Computed values

Formula; Space group; System; Theory; Result; measured
Nb7Fe6; No. 166; -; r²SCAN; "shear modulus 79 GPa; Young's modulus 206 GPa"; -
luzonite-type InGa3P4; -; -; the study of doping limits (r²SCAN+rVV10, against HSE06's band edges); "n-type doping limit below the CBM -0.16 eV; p-type pinning energy relative to the VBM -0.52 eV; lower of the two doping limits, each measured into the gap from its band edge -0.52 eV"; -
Cu2MoO5; C2/m; -; r²SCAN+U; cell volume per atom 13.4 A^3/atom; -
(0 0 1) stannite CuZn2InSe4 surface; -; sites: 1; RPA, on RPBE's structures; CO adsorption energy E_ads calculated within the random-phase approximation (RPA) -0.07 eV; -
LaAuBi2; P4/nmm; neutral La vacancy, La-rich; r²SCAN; energy of formation 3.95 eV; -
Ca5Ge3O11; No. 2; -; r²SCAN+rVV10; cell volume per atom 13.4 A^3/atom; volume = 13.60 Å³/atom (diffraction)
Sr3Ag2; No. 148; -; r²SCAN; "shear modulus 10 GPa; Young's modulus 26 GPa"; -
Cd24Zn7NiO32; No. 8; -; r²SCAN; "shear modulus 19 GPa; Young's modulus 54 GPa"; -
antiperovskite La3AlN; Pm-3m; -; r²SCAN+rVV10; bulk modulus 71 GPa; -
Li3Rh2Zn4; P-3m1; neutral Li vacancy; r²SCAN; total magnetic moment difference (cell with one vacancy minus perfect cell) 0.00 μB; -
Ti2Nb2C3N; No. 166; -; r²SCAN; formation enthalpy -1.06 eV atom⁻¹; -
InNbO4 (indium niobate); No. 12; -; HSE06; calculated energy gap 5.05 eV; -
CuGa2AsS2; I-4m2; (100) surface; r²SCAN; adsorption energy of intact CH4 (r²SCAN) -0.12 eV; -
(1 1 0) Sc2RhIn surface; No. 225; -; the study of adsorption in HSE06 (starting from r²SCAN's structures); E_ads(O) from HSE06 -2.372 eV; -
CaLu2O4; No. 62; -; r²SCAN; "degree of elongation of the equilibrium particle shape 1.165; flatness of the minimum-surface-energy crystal shape 1.11; largest {hkl} Wulff area fraction 28 %; mean surface energy of the equilibrium morphology 1.31 J/m²; 5 nm particle formation energy -3.506 eV atom⁻¹; equilibrium morphology sphericity 0.93"; -
HfSiO4 (hafnium silicate); No. 216; -; r²SCAN; formation enthalpy -3.23 eV atom⁻¹; HfSiO4 (I41/amd): formation enthalpy = -2050 kJ/mol (powder, 298 K, drop solution calorimetry)
Pt; Fm-3m; -; r²SCAN; average formation energy E_f for a vacancy set 0.56 eV; -
Pb2V3O9; Cc; (010) surface; r²SCAN+U; E_vac − E_VBM 6.43 eV; -
TaVC; P2/m; -; r²SCAN; magnetic moment 0.00 μB/atom; -
CdSiN2; Pna21; -; DD-RSH-CAM; calculated DD-RSH-CAM band gap 3.25 eV; -
La7Ag8IrO16; R-3m; -; B3LYP; calculated energy gap 2.70 eV; -
Ti2NbPd; Fm-3m; (110) surface; r²SCAN; surface energy σ 2.02 J/m²; -
Si2Se; No. 63; scheme: MBD-FI, parts: layers; HSE06+MBD-FI; exfoliation energy at the HSE06+MBD-FI level 12.6 meV/Å²; -
Ni2NbBO6; No. 62; -; r²SCAN+U; bulk modulus 194 GPa; -
CuCd2GaSe4; No. 121; -; r²SCAN; formation energy of the most stable exchange antisite pair 0.12 eV; -
SrCaMgP2; No. 36; N_i; the study of a defect in HSE06 (with r²SCAN+rVV10's lattice and size correction); "HSE06 donor charge transition level below the conduction band minimum 1.56 eV; HSE06 acceptor ionisation energy of the defect, measured from the top of the valence band 0.70 eV; deepest defect level from the nearest band edge (HSE06) 0.70 eV"; -
Ta4Co5; I4/mmm; -; r²SCAN; cell volume per atom 13.8 A^3/atom; -
Cs3Pb2Br7; No. 139; -; r²SCAN+rVV10; bulk modulus 18 GPa; -
Sb(TeO3)Cl; Pnma; (100) surface; r²SCAN+D4; surface energy σ 0.27 J/m²; -
Ag2HgSiTe4; No. 121; Pt_Ag; the study of a defect (r²SCAN+rVV10, along one configuration coordinate); FWHM of the defect emission band at 300 K 0.17 eV; -
GdBiTe3; No. 160; -; r²SCAN; "ρ_calc 6.88 g cm⁻³; decomposition energy (negative if stable) 31 meV atom⁻¹; atomisation energy per atom 3.56 eV atom⁻¹"; -
Sr5Rh14B10; Fmmm; (115) surface; r²SCAN; E_vac − EF 3.12 eV; -